Computed values

Compound & Symmetry & System & Functional & Remark & Result & expt. \\
\hline
PbSiO$_{4}$ & I$\bar{4}$ & - & HSE06+BSE & - & binding energy of the lowest direct exciton 1.591 eV; energy of the lowest bright exciton 2.454 eV & - \\
Hf$_{2}$TiNbN$_{4}$ & P2/m & - & TM & - & density of states within about 0.2 eV of the Fermi level 0.389 states/eV per atom & - \\
wurtzite InSb & - & uniaxial strain ε = +0.75% along [0001] & r2SCAN meta-GGA & - & volume 35.4 Å³/atom & unstrained InSb (F-43m): volume 33.98 Å³/atom (diffraction) \\
Sc2RhZn & P4/mmm & - & PET-MAD-S 1.6 (machine-learned potential) & - & volume 17.5 Å³/atom & - \\
ZrTiPd & P4/mmm & - & GGA-PBEsol & without LO-TO splitting & highest zone-center phonon 279 cm-1 & - \\
Ru$_{2}$CoPtNi$_{2}$Al$_{6}$ & I4mm & - & GGA-PBEsol & - & magnetic moment 0.03 μB/atom & - \\
BaMg$_{2}$P$_{2}$ & P$\bar{3}$m1 & - & r2SCAN meta-GGA & - & volume 25.0 Å³/atom & - \\
MgLaPt$_{2}$Al$_{2}$ & P$\bar{3}$m1 & - & r2SCAN meta-GGA & - & formation energy -1.04 eV/atom & - \\